LDA run on AlB2-type YB2 finished: D(E) averaged from about 0.2 eV below to about 0.2 eV above EF = 0.334 states/eV per atom, Fermi velocity averaged over the Fermi surface = 5.899 10⁵ m/s
HSE06@PBE run on SbI3Cl8 [P-1], under uniaxial strain of +1% in the [100] direction, other dimensions fixed finished: computed minimum direct band gap = 1.898 eV
PBEsol run on orthorhombic MgSiN2 [Pna21], +2.4% uniaxial strain along [010] finished: a-axis length = 5.222 angstrom, lattice constant b = 6.627 angstrom, c-axis lattice parameter = 4.961 angstrom, density ρ = 3.111 g/cm3, average nearest-neighbor distance ⟨dNN⟩ = 1.832 angstrom, shortest center-to-vertex distance in the N coordination polyhedron = 1.743 angstrom; vs experimental value: MgSiN2 (Pna21): a = 5.271, b = 6.469, c = 4.984 Å (10 K, time-of-flight neutron powder diffraction, on the paper's own axes); unstrained MgSiN2 (Pna21): density = 3140 kg/m³ (ceramic, 300 K)
HSE06@PBE run on Ga7AlP3As5 [Cm], under uniaxial strain of +3% in the [001] direction, other dimensions fixed finished: computed minimum direct band gap = 1.214 eV
rev-vdW-DF2 run on ordered In0.5Ga0.5S [I4/mcm], I4/mcm symmetry prior to optimization finished: ΔEf = -0.64 eV/atom
r2SCAN+D3(BJ) run on indium aluminum arsenide In6AlAs7 [Cm], +1.6% [100] uniaxial strain finished: computed minimum direct band gap = 0.301 eV
HSE06 run on lanthanum aluminum gallium oxide LaAlGa2O6 [R3], keeping the InAlGa2O6 lattice finished: computed minimum direct band gap = 5.456 eV
MS2 run on δ-MoN [P63mc], under uniaxial strain of +3% in the [0001] direction, other dimensions fixed finished: D(E) averaged from about 0.4 eV below to about 0.4 eV above EF = 0.417 states/eV per atom
PBE+D4 run on Na6O2BrI [P4/mmm], -0.5% (100) biaxial strain finished: hole effective mass (harmonic mean over directions) = 1.363 m_e
vdW-DF-cx run on AuNi3Sn4 [Pmma] finished: D(E) averaged from about 0.4 eV below to about 0.4 eV above EF = 0.495 states/eV per atom
PBE+D3(BJ) run on TaMoS2Se2 [P3m1], under biaxial strain of +3% in the (0001) plane, other dimensions fixed (remark: doubtful: the average over energy may be far from the value at the Fermi level itself, and can even change the other way) finished: D(E) averaged from about 0.4 eV below to about 0.4 eV above EF = 0.373 states/eV per atom
revPBE run on lanthanum nickel aluminum oxide La2NiAlO6 [P4/mmm] finished: D(E) averaged from about 0.2 eV below to about 0.2 eV above EF = 0.102 states/eV per atom, spin polarisation in the vicinity of the Fermi level = 1.86 %
PET-MAD-S 1.6+D3(BJ) (machine-learned potential) run on Ga3AsSb2 [Imm2] finished: volume per atom = 26.3 Å^3/atom
PBEsol run on intermetallic ScMoMnCo [P4mm] finished: D(E) averaged from about 0.2 eV below to about 0.2 eV above EF = 0.906 states/eV per atom, Fermi velocity averaged over the Fermi surface = 2.008 10⁵ m/s, spin polarisation in the vicinity of the Fermi level = 64.49 %, highest spin moment of any atom = 0.972 μB
PBE run on Mg2SnGeO6 [R3], +2% biaxial strain in the (11-20) plane, other dimensions held (remark: doubtful) finished: hole effective mass (harmonic mean over directions) = 2.017 m_e
PBEsol run on barium tin ruthenium oxide Ba2SnRuO6 [Fm-3m] (remark: without LO-TO splitting) finished: maximum zone-center phonon frequency (no LO-TO splitting) = 724 cm-1
SevenNet-l3i5 (machine-learned potential) run on intermetallic TiNb3Ru4 [Cmmm], +1% [100] uniaxial strain finished: volume per atom = 15.7 Å^3/atom
PBEsol+U run on CuCrO2 [C2/m] finished: magnetic moment = 0.00 μB/atom
PET-MAD-S 1.6 (machine-learned potential) run on thortveitite (Sc2Si2O7), under biaxial strain of +3% in the (001) plane, other dimensions fixed finished: E_strained − E_unstrained = 22.45 meV atom⁻¹, avg. in-plane stress (+ = tension) = 9.813 GPa
PBEsol run on Mg2HgSeTe2 [I-4m2], on the lattice of Cd2HgSeTe2 finished: average nearest-neighbor distance ⟨dNN⟩ = 2.730 angstrom, mean distance between the magnesium site and the 4 closest atoms = 2.724 angstrom
PBE0@PBE run on GeBi4Te7 [P-3m1] finished: computed bandgap = 1.13 eV; vs experimental value: band gap = 0.21 eV (powder, temperature dependence of resistivity in the intrinsic region)
MACE-MPA-0 (machine-learned potential) run on NbW3CN3 [Cm], -3% (001) biaxial strain finished: volume per atom = 9.9 Å^3/atom
PBE+U run on NiV2P2O10 [P21/c] finished: highest spin moment of any atom = 1.800 μB
GW (G0W0 from PBE) run on B1 NaBr, pressurized to 6 GPa finished: computed bandgap = 7.04 eV; vs experimental value: NaBr (Fm-3m) at ambient pressure: band gap = 7.1 eV